DFT results

Cr2FeS4 (Fd-3m) / PBEsol / average DOS within approximately ±0.4 eV of the Fermi level: 0.520 states/eV per atom / spin polarisation near the Fermi level: 77.94 % / largest on-site spin moment: 2.664 μB [expt.: ordered moment 4.2 μB (powder, for Fe, neutron diffraction)]
Ni4Pt3IrSi8 (Pm), uniaxial [100] strain of +1.6%, laterally clamped / PBEsol / average DOS within approximately ±0.4 eV of the Fermi level: 0.279 states/eV per atom / strain energy: 3.455 meV/atom / applied uniaxial stress (σ > 0 for tension): 5.107 GPa
NbSTe (P3m1) / PBE+D3(BJ) (remark: doubtful) / average DOS within approximately ±0.4 eV of the Fermi level: 0.795 states/eV per atom
ZrHf5CN5 (Cm), -2.4% [001] uniaxial strain / r2SCAN / average DOS within approximately ±0.4 eV of the Fermi level: 0.270 states/eV per atom / strain energy: 8.708 meV/atom / applied uniaxial stress (σ > 0 for tension): -10.16 GPa
Nb2TiVO8 (Cm), -1.5% uniaxial strain along [010] / PBEsol (remark: doubtful: the average over energy may be far from the value at the Fermi level itself, and can even change the other way) / average DOS within approximately ±0.4 eV of the Fermi level: 0.403 states/eV per atom / spin polarisation near the Fermi level: 56.56 %
HfGeSi4Sb8 (I-4) / PBE / average DOS within approximately ±0.4 eV of the Fermi level: 0.412 states/eV per atom
Mn2SSe (P21/m), on the lattice of Fe2SSe / PBE / average DOS within approximately ±0.4 eV of the Fermi level: 0.414 states/eV per atom / largest on-site spin moment: 3.624 μB
RuGe2 (Cmce), biaxially strained by +2% in the (001) plane, cell otherwise fixed / BLYP / average DOS within approximately ±0.4 eV of the Fermi level: 0.732 states/eV per atom / strain energy: 10.17 meV/atom / average in-plane normal stress (+ tensile, − compressive): 4.261 GPa